At the PBEsol level, Hf2RhAu3 (P4mm) shows a DOS near E_F (about ±0.2 eV) of 0.450 states/eV per atom, a Hill-averaged shear modulus G_H of 38.85 GPa, a Hill Young's modulus E_H of 108.9 GPa, an elastic modulus C11 of 202.7 GPa, an elastic modulus C12 of 200.2 GPa and an elastic modulus C13 of 137.6 GPa. According to HSE06, La2GaZn2Ge (P-6m2) has a DOS near E_F (about ±0.2 eV) of 0.761 states/eV per atom. According to optB88-vdW, hexagonal AlW2C (P6_3/mmc) has a DOS near E_F (about ±0.2 eV) of 0.666 states/eV per atom. At the WC level, Y2SiAlC (P4/mmm) (on the lattice of Y2GaAlC) shows a DOS near E_F (about ±0.2 eV) of 0.506 states/eV per atom. According to LDA, alpha-Ca (+3% uniaxial strain along [111]) has a DOS near E_F (about ±0.2 eV) of 1.179 states/eV per atom, an average Fermi velocity of 3.152 10⁵ m/s, a directionally averaged bare plasma frequency of 3.069 eV, an in-plane Drude plasma frequency of 2.859 eV, a c-axis Drude plasma frequency of 3.451 eV and a product of resistivity and electron mean free path, averaged over directions of 14.66 10⁻¹⁶ Ω m². According to WC, LuSc2InN (P4/mmm) has a DOS near E_F (about ±0.2 eV) of 0.442 states/eV per atom. At the LDA level, tetragonal Ga2CuTi (P4/mmm) shows a DOS near E_F (about ±0.2 eV) of 0.399 states/eV per atom and an average Fermi velocity of 4.925 10⁵ m/s. At the WC level, cubic Ag3Cu (Pm-3m) shows a DOS near E_F (about ±0.2 eV) of 0.261 states/eV per atom, a Hill-averaged shear modulus G_H of 40.34 GPa, a Hill Young's modulus E_H of 109.7 GPa, an elastic modulus C11 of 155.3 GPa, an elastic modulus C12 of 117.5 GPa and an elastic modulus C44 of 66.58 GPa. According to BEEF-vdW, tetragonal Sn4NiCo (P4/mmm) has a DOS near E_F (about ±0.2 eV) of 0.507 states/eV per atom. At the r2SCAN+rVV10 level, Zr2TiNi (P4/mmm) shows a DOS near E_F (about ±0.2 eV) of 0.995 states/eV per atom and an average Fermi velocity of 2.858 10⁵ m/s. At the r2SCAN+SOC level, tetragonal RhNbTa2 (P4/mmm) shows a DOS near E_F (about ±0.2 eV) of 0.684 states/eV per atom and an average Fermi velocity of 4.005 10⁵ m/s. At the r2SCAN+D3(BJ) level, monoclinic ZrVS3Se (Cm) shows a DOS near E_F (about ±0.2 eV) of 0.321 states/eV per atom, a spin polarization around the Fermi energy of 85.52 % and a largest atomic spin magnetic moment of 1.228 Bohr magnetons. According to optB86b-vdW, Pd2Si (R-3m) has a DOS near E_F (about ±0.2 eV) of 0.246 states/eV per atom and an energy relative to the P-62m phase of 98.69 meV per atom. At the HSE06 level, L21 InPd2Mn shows a DOS near E_F (about ±0.2 eV) of 0.332 states/eV per atom, a spin polarization around the Fermi energy of -13.04 % and a largest atomic spin magnetic moment of 4.540 Bohr magnetons. In the lab, it shows an ordered moment of 4.3 μB (powder, for Mn, neutron diffraction). According to mBEEF, Zr2N (I41/amd) (+4.5% biaxial strain in the (001) plane, other dimensions held) has a DOS near E_F (about ±0.2 eV) of 0.499 states/eV per atom, a strain energy E_s of 75.16 meV per atom and a mean in-plane stress (negative in compression) of 14.79 GPa. According to HSE06, TaSe2F (Imma) has a DOS near E_F (about ±0.2 eV) of 0.133 states/eV per atom.